Measurements on WO2 (P21/c) find a volume of 11.09 Å³/atom (diffraction).
Q: What does r2SCAN+D3(BJ) give for WO$_{2}$ (R3m)?
A: The V/N is 11 A^3/atom.

Task: estimate the r²SCAN result for Na$_{2}$HgSiS$_{2}$Se$_{2}$ (Fmm2).
Answer: E$_{form}$ -0.8 eV per atom

Q: What does LDA give for Au$_{4}$CaSb$_{2}$ (R$\bar{3}$m)?
A: The average DOS within approximately ±0.2 eV of the Fermi level is 0.207 states/eV per atom.

Task: estimate the r2SCAN+rVV10 result for SnO (Pmn21) (remark: without LO-TO splitting).
Answer: top zone-centre optical mode 528 cm^-1

Q: What does SevenNet-l3i5 (machine-learned potential) give for ScAgIn2 (Fm-3m)?
A: The E$_{form}$ is -0.2 eV per atom.

Q: What does HSE give for Cd$_{8}$S$_{3}$SeTe$_{4}$ (P3m1)?
A: The calculated band-gap energy is 0.9 eV.

Q: What does r²SCAN give for YFe2Zn (R3m) (remark: doubtful)?
A: The V/N is 18 A^3/atom.

Q: What does LDA give for H5NCl2 (Imm2) (at 8 GPa)?
A: The min. optical phonon freq. at Γ (imag. as negative) is 143.1 cm^-1.

Q: What does PET-MAD-S 1.6 (machine-learned potential) give for Ta$_{4}$Pd (I4/mmm)?
A: The min. optical phonon freq. at Γ (imag. as negative) is 85.65 cm^-1.

Q: What does GGA-PBEsol give for NiPt3Al (Cm)?
A: The average DOS within approximately ±0.4 eV of the Fermi level is 0.995 states/eV per atom, the maximum phonon frequency at Γ (simulation cell) is 307.5 cm^-1 and the ΔH$_{mix}$ relative to Ni$_{4}$Al (I4/m) and Pt$_{4}$Al (I4/m) is -48.36 meV/atom.

Q: What does GGA-PBEsol give for Fe$_{3}$Si$_{4}$ (I4/mmm)?
A: The bulk elastic modulus is 222 GPa.

Q: What does r²SCAN give for MgGeN$_{2}$ (R$\bar{3}$m) (-2% biaxial strain in the (10-10) plane)?
A: The energy difference ΔE with respect to the unstrained lattice is 12.70 meV/atom and the mean in-plane stress (negative in compression) is -10.69 GPa.

Q: What does HSE give for ScPtZn2 (Fm-3m) (remark: doubtful: it includes the strain energy of another functional's geometry)?
A: The E$_{form}$ is -0.8 eV per atom.

Q: What does r²SCAN give for Mn$_{2}$GaC (P6$_{3}$/mmc) (on the lattice of Mo2GaC) (remark: without LO-TO splitting)?
A: The top zone-centre optical mode is 502 cm^-1.

Q: What does LDA give for hexagonal LiO (P63/mmc) (+2% biaxial strain in the (11-20) plane)?
A: The mean electronic dielectric constant ε$_{∞}$ is 3.157 and the directionally averaged long-wavelength refractive index is 1.777.

Task: estimate the r²SCAN result for Zn$_{2}$Cu (P4/nmm) (-3.6% biaxial strain in the (001) plane, other dimensions held).
Answer: average nearest-neighbour interatomic distance 2.507 angstrom, minimum first-shell distance around Cu 2.444 angstrom and longest Cu–X distance (X = first-shell neighbor) 2.708 angstrom

Q: What does PET-OMat-S (machine-learned potential) give for Ti$_{4}$ZnC$_{2}$Sb (P$\bar{6}$m2)?
A: The min. optical phonon freq. at Γ (imag. as negative) is 73.72 cm^-1.

Task: estimate the r²SCAN result for wurtzite MgSe (P63mc) (+1% biaxial strain in the (0001) plane).
Answer: static dielectric constant ε$_{0}$ 7

Q: What does LDA give for Sc$_{4}$In$_{3}$N$_{7}$ (R3m) (remark: doubtful: it includes the strain energy of another functional's geometry)?
A: The E$_{form}$ is -1.3 eV per atom.

Q: What does DSH give for NaSr$_{2}$AcSe$_{4}$ (P2/m)?
A: The calculated band-gap energy is 3.1 eV.

Q: What does GGA-PBEsol give for ZrCo$_{2}$P$_{2}$ (P$\bar{3}$m1) (at 4.5 GPa)?
A: The average DOS within approximately ±0.2 eV of the Fermi level is 0.808 states/eV per atom.

Task: estimate the WC result for TlAlNAs (R3m).
Answer: average DOS within approximately ±0.2 eV of the Fermi level 0.253 states/eV per atom

Q: What does HSE give for Sc$_{2}$Ga$_{3}$N$_{5}$ (Imm2)?
A: The calculated band-gap energy is 3.7 eV.

Task: estimate the HSE result for Sc$_{3}$Al$_{3}$PNO$_{6}$ (Cm) (remark: doubtful: it includes the strain energy of another functional's geometry).
Answer: ΔH$_{mix}$ relative to Sc$_{3}$Al$_{3}$N$_{2}$O$_{6}$ (C2/m) and Sc$_{3}$Al$_{3}$P$_{2}$O$_{6}$ (C2/m) 24.67 meV/atom

Task: estimate the PET-OMAD-S (machine-learned potential) result for Hg3STe2 (Cmc21).
Answer: min. optical phonon freq. at Γ (imag. as negative) 15.64 cm^-1, isotropic average of the lattice thermal conductivity tensor at 300 K 0.334 W/m·K and direction-averaged lattice contribution to the thermal conductivity at 300 K with every element isotopically pure 0.335 W/m·K

Q: What does GGA-PBEsol give for MoMn$_{5}$ (C2/m)?
A: The bulk elastic modulus is 257 GPa.

Q: What does GGA-PBEsol give for TiTaAl$_{2}$ (P2/m)?
A: The V/N is 17 A^3/atom.

Q: What does GGA-PBEsol give for Ga$_{3}$BNSb$_{3}$ (Amm2)?
A: The average DOS within approximately ±0.2 eV of the Fermi level is 0.205 states/eV per atom, the arithmetic mean of the Voigt and Reuss shear moduli is 36.58 GPa, the aggregate Young's modulus Y (VRH) is 93.97 GPa, the ν$_{VRH}$ is 0.285, the longitudinal acoustic velocity (polycrystalline average) is 4.518 km/s and the v$_{t}$ (polycrystal) is 2.479 km/s.

Q: What does HSE give for KLiSnS$_{2}$ (C2/m) (at 2 GPa) (remark: without LO-TO splitting)?
A: The top zone-centre optical mode is 481 cm^-1.

Task: estimate the HSE result for MnPd$_{2}$In (Fm$\bar{3}$m) (at 5 GPa).
Answer: net spin moment 1.2 μB/atom

Q: What does HSEsol+SOC give for Ta$_{2}$NbRu (P4/mmm)?
A: The min. optical phonon freq. at Γ (imag. as negative) is 126.7 cm^-1.

Task: estimate the HSE result for MgPb$_{5}$SSe$_{5}$ (P2/m) (+4.5% biaxial strain in the (001) plane, other dimensions held).
Answer: min. optical phonon freq. at Γ (imag. as negative) -74.65 cm^-1